compound & space group & system & theory & remark & result & measured \\
\hline
defect chalcopyrite zinc gallium sulfide & - & - & r²SCAN+rVV10 & doubtful: it includes the strain energy of another functional's geometry & formation energy -0.94 eV per atom & - \\
NiPtRu2Ge4 & No. 6 & +2% uniaxial strain along [100] & PBEsol & - & volume 14.7 Å³ per atom & - \\
Mo2AlNi & Pmm2 & at 8 GPa & PBEsol & - & lattice constant a 2.654 Å; lattice constant b 4.312 Å; lattice constant c 4.689 Å; density 8.590 g/cm³; mean distance to the nearest neighbour 2.557 Å & - \\
W2PtNi & Pmmm & - & PBE & - & bulk modulus 274 GPa & - \\
HfZrSiPd & No. 6 & on the lattice of HfZrSiGe & PBEsol & - & density of states within about 0.2 eV of the Fermi level 0.741 states/eV per atom & - \\
Co3Ru & No. 187 & - & PBE & - & volume 11.7 Å³ per atom & - \\
NiPdGeSi & No. 6 & at 3 GPa & LDA & - & density of states within about 0.4 eV of the Fermi level 0.284 states/eV per atom & - \\
AlBNAs & P-6m2 & at 1.5 GPa & PET-OMAD-S+D3(BJ) (machine-learned potential) & - & lowest optical phonon at the zone centre (negative if imaginary) -154.0 cm⁻¹ & - \\
ordered BeSe0.75S0.25 & No. 215 & -3% biaxial strain in the (111) plane & PBE & - & static dielectric constant 7.5 & - \\
WS2 & - & sheet, +1.5% uniaxial strain along a shortest lattice vector & rSCAN & - & electron affinity 4.18 eV & - \\
tetragonal zirconium(IV) oxide & - & - & PET-OMat-S (machine-learned potential) & - & volume 11.6 Å³ per atom & volume 11.13 Å³/atom (diffraction) \\
ZnHg2Te3 & No. 119 & - & PBEsol & - & density 7.288 g/cm³; mean distance to the nearest neighbour 2.732 Å; lattice constant a 4.491 Å; lattice constant c 19.19 Å; mean distance from the Hg site to its 4 nearest neighbours 2.809 Å & - \\
Ta2Si3C5 & No. 119 & +1.6% biaxial strain in the (001) plane & PBEsol & - & lattice constant a 3.237 Å; lattice constant c 22.99 Å; density 6.979 g/cm³; mean distance to the nearest neighbour 1.955 Å; shortest distance from Ta to its first shell of neighbours 2.067 Å; longest distance from Ta to its first shell of neighbours 2.078 Å & - \\
Mg3CuO4 & Pm-3m & - & r2SCAN & - & bulk modulus 180 GPa & - \\
SiGe & P-6m2 & -1.5% biaxial strain in the (10-10) plane, other dimensions held & PBE & - & lowest optical phonon at the zone centre (negative if imaginary) 63.96 cm⁻¹ & - \\
CaRuO3 & Imma & - & r2SCAN & - & density of states within about 0.4 eV of the Fermi level 0.308 states/eV per atom; spin polarisation near the Fermi level -89.53 %; largest spin moment on one atom 1.133 μB & - \\
CuLi3F6 & No. 14 & - & LDA+U & - & largest spin moment on one atom 1.135 μB & - \\
NbSiC2 & P3m1 & +1.2% biaxial strain in the (11-20) plane & PBE & - & lattice constant a 3.242 Å; lattice constant c 11.15 Å; density 4.792 g/cm³; mean distance to the nearest neighbour 1.983 Å; shortest distance from Nb to its first shell of neighbours 2.039 Å; longest distance from Nb to its first shell of neighbours 2.212 Å & - \\
GaAgSr2O4 & No. 123 & - & PBEsol & - & electron effective mass 0.27 electron masses & - \\
PbCdTe2 & No. 160 & - & RPBE & - & hole mass (harmonic mean over directions) 0.472 m_e & - \\
NiFe4 & No. 69 & - & EAM (force field) & - & volume 11.7 Å³ per atom & - \\
monoclinic aluminum orthoniobate & No. 12 & +1% uniaxial strain along [100] & PBE & doubtful & hole mass (harmonic mean over directions) 3.087 m_e & - \\
RhCo2 & C2/m & - & LDA & - & density of states within about 0.2 eV of the Fermi level 1.630 states/eV per atom; spin polarisation near the Fermi level -6.22 %; largest spin moment on one atom 1.521 μB & - \\
NiBiSc2O6 & No. 146 & - & MACE-MPA-0 (machine-learned potential) & - & lowest optical phonon at the zone centre (negative if imaginary) 128.9 cm⁻¹ & - \\
Ga2In3N2As3 & No. 160 & - & r²SCAN+D3(BJ) & doubtful: it includes the strain energy of another functional's geometry & formation energy -0.05 eV per atom & - \\
Ga2AsSb & P-4m2 & at 3 GPa & PBE & - & change in volume -4.527 % & - \\
NaZnF3 & Pnma & +3% biaxial strain in the (001) plane, other dimensions held & PBE & doubtful & hole mass (harmonic mean over directions) 1.576 m_e & - \\
CdZnNb2S7 & C2 & +1.5% biaxial strain in the (001) plane, other dimensions held & PBEsol & - & mean distance to the nearest neighbour 2.294 Å; shortest distance from S to its first shell of neighbours 2.201 Å; longest distance from S to its first shell of neighbours 2.628 Å & - \\
Sn2SiGeS8 & Imm2 & - & PBEsol & - & volume 20.9 Å³ per atom & - \\
NiCo2Ti2Si4 & No. 156 & -1.5% biaxial strain in the (11-20) plane & PBEsol & - & volume 13.5 Å³ per atom & - \\
gallium mononitride & - & -2.4% uniaxial strain along [1-100] & PET-OMAD-S (machine-learned potential) & without LO-TO splitting & highest zone-center phonon 677 cm⁻¹ & unstrained GaN (P63mc): highest zone-centre phonon 692 cm⁻¹ (300 K, inelastic x-ray scattering) \\
MgZnSe2 & R3m & - & PBEsol & - & elastic constant C13 35.94 GPa; elastic constant C33 97.31 GPa; elastic constant C44 15.92 GPa; Poisson's ratio (Hill average) 0.339; longitudinal speed of sound in a polycrystal 4.395 km/s; transverse speed of sound in a polycrystal 2.168 km/s & - \\